Computed values

NiCdPb8 [C222], on the lattice of NiCdSn8 by GGA-PBEsol => average nearest-neighbor distance ⟨d$_{NN}$⟩ 2.735 Å, mean first-shell distance ⟨R⟩ for the Pb site 2.719 Å
α-Ga2O3 [R-3c], +2.4% uniaxial strain along [11-20] by GGA-PBEsol => length of lattice vector a 5.003 Å, c 13.38 Å, density ρ 6.337 g/cc, average nearest-neighbor distance ⟨d$_{NN}$⟩ 1.931 Å, shortest O–neighbor distance in the first coordination shell 1.928 Å, first-shell O bond distance (max.) 2.110 Å [lab value: unstrained Ga2O3 (R-3c): a = 4.982, c = 13.433 Å (powder); unstrained Ga2O3 (α, corundum, R-3c): density = 6.4666 g/cm³]
Al1 N3 Sc2 [Imm2, no. 44] by GGA-PBEsol => CBM effective mass 0.91 m0
Mo1 N2 W1 [P$\bar{6}$m2, no. 187] by GGA-PBEsol => N(E) within ~0.2 eV of E$_{F}$ 0.425 states/eV per atom
Al1 H3 [R$\bar{3}$c, no. 167] by HSE06@PBE => calculated VBM–CBM gap 3.2 eV [lab value: optical gap = 3.72 eV (powder, UV-vis diffuse reflectance absorption edge)]
Hg1 Mn1 Te2 [P$\bar{4}$m2, no. 115], -0.75% biaxial strain parallel to (001) by MACE-MPA-0 (machine-learned potential) => V/N 35 A^3/atom
LuAuH2F2 [R3m] by PBE+D3(BJ) => E$_{form}$ -1.5 eV per atom
Cd1 Se1 Sn1 Te1 [P4/mmm, no. 123], constrained to the SnGeSeTe lattice by GGA-PBEsol => calculated VBM–CBM gap 0.0 eV